{"compound": "Li4NF", "space_group": "I41/a", "system": "(001) surface, 9.8 Å film", "method": "DFT (PBEsol)", "avg. NN distance rNN [Å]": 1.897, "slab thickness between the outermost nuclei [Å]": 9.028, "shortest interatomic contact [Å]": 1.867}
{"compound": "rutile SnO2", "space_group": "P42/mnm", "observed": "volume = 11.91 Å³/atom (diffraction)", "method": "PET-MAD-S 1.6 (machine-learned potential)", "atomic volume [A^3/atom]": 12.1}
{"compound": "pyrophanite (MnTiO3)", "method": "DFT (PBEsol)", "theoretical largest spacing between adjacent energy levels near the Fermi level [eV]": 1.153, "theoretical energy gap between occupied and unoccupied states [eV]": 1.153}
{"compound": "ordered Si2.5Ge0.5C2", "space_group": "Cm, #8", "method": "DFT (PBEsol)", "density of states within about 0.4 eV of the Fermi energy [states/eV per atom]": 0.102}
{"compound": "rock-salt LaAs", "space_group": "Fm-3m", "system": "(001) surface, 6.2 Å film", "method": "DFT (PBE)", "ionization potential (IP) [eV]": 3.64}
{"compound": "LiAgReI6", "space_group": "R3, #146", "method": "optB88-vdW", "magnetization M [μB/atom]": 0.33}
{"compound": "CdCaO2", "space_group": "P-4m2, #115", "system": "neutral calcium vacancy (V_Ca), supercell size: 32 atoms", "method": "DFT (PBEsol)", "total magnetic moment per cell [μB]": 2, "max. atomic spin moment ms [μB]": 0.285}
{"compound": "MoSTe", "space_group": "R3m", "system": "sheet, 1 layer", "method": "HSE06@PBE", "theoretical Eg [eV]": 1.63}
{"compound": "ScInGa2O6", "space_group": "Cm, #8", "method": "DFT (PBEsol)", "mean interatomic distance between indium and its 6 nearest neighbouring atoms [Å]": 2.170, "mean interatomic distance between scandium and its 6 nearest neighbouring atoms [Å]": 2.124}
{"compound": "Ag2ZnSiSe4(100) surface", "space_group": "I-4, #82", "system": "12.0 Å slab", "method": "optB88-vdW", "ionization potential (IP) [eV]": 5.79}
{"compound": "In2SiS", "space_group": "R3m", "system": "(11-20) surface, 4.3 Å film", "method": "r²SCAN+rVV10", "ionization potential (IP) [eV]": 5.38}
{"compound": "Li4NH(110) surface", "space_group": "I41/a, #88", "system": "3.4 Å slab", "method": "LAK", "CBM depth below vacuum [eV]": 1.59}
{"compound": "Ge3SSeTe(11-20) surface", "space_group": "P3m1, #156", "system": "4.0 Å slab", "method": "PBE0@PBE", "CBM depth below vacuum [eV]": 3.31}
{"compound": "Hf4TaVNb2N8", "space_group": "Fmm2, #42", "method": "DFT (PBEsol)", "density of states within about 0.4 eV of the Fermi energy [states/eV per atom]": 0.362, "Hf2TaNbN4–Hf2VNbN4 mixing energy (Pmm2 endmembers as reference) [meV atom⁻¹]": -3.157}
{"compound": "HfSn3O8(010) surface", "space_group": "Cmmm, #65", "system": "10.3 Å slab", "method": "DFT (PBE)", "CBM depth below vacuum [eV]": 6.00}
{"compound": "TiWO5", "space_group": "Pmn21, #31", "method": "r2SCAN meta-GGA", "harmonic average of the effective mass of holes over crystal directions [m0]": 2.345}
{"compound": "NbMo", "space_group": "I41/amd", "system": "(110) surface, 4.5 Å film", "method": "DFT-LDA", "remark": "doubtful: the k-mesh, or the interpolation on it, may be too coarse", "density of states within about 0.2 eV of the Fermi energy [states/eV per atom]": 1.294}
{"compound": "AsP3Nb4O16", "space_group": "P1, #1", "method": "DFT (PBEsol)", "formation enthalpy [eV per atom]": -2.19}
{"compound": "ScTaSe2Te2", "space_group": "P3m1", "method": "PW91", "density of states within about 0.4 eV of the Fermi energy [states/eV per atom]": 0.542}
{"compound": "AlIn2Ga3P6", "space_group": "Cm, #8", "method": "r2SCAN meta-GGA", "remark": "doubtful", "electron effective mass [m0]": 0.26}
{"compound": "Hf3S4Se2", "space_group": "C2/m, #12", "method": "PBE+D3(BJ)", "mean interlayer distance [Å]": 5.910}
{"compound": "ordered Ba0.5Sr0.5F2(100) surface", "space_group": "P4/nmm, #129", "system": "8.4 Å slab", "method": "r2SCAN meta-GGA", "avg. NN distance rNN [Å]": 2.503, "slab thickness between the outermost nuclei [Å]": 6.534, "shortest interatomic contact [Å]": 2.400}
{"compound": "ordered GaSe0.5S0.5", "space_group": "P3m1, #156", "system": "substitutional zinc impurity at the gallium site (Zn_Ga) (site 4 of 8), with 12.5% zinc", "method": "PBE+D3(BJ)", "theoretical largest spacing between adjacent energy levels near the Fermi level [eV]": 0.692, "theoretical energy gap between occupied and unoccupied states [eV]": 0.000}
{"compound": "β-GaSe", "space_group": "P63/mmc", "system": "sheet, 1 layer", "observed": "GaSe (P63/mmc): band gap = 3.5 eV (film, doped, 1 layer, 77 K, scanning tunnelling spectroscopy)", "method": "HSE06@PBE", "theoretical Eg [eV]": 2.89}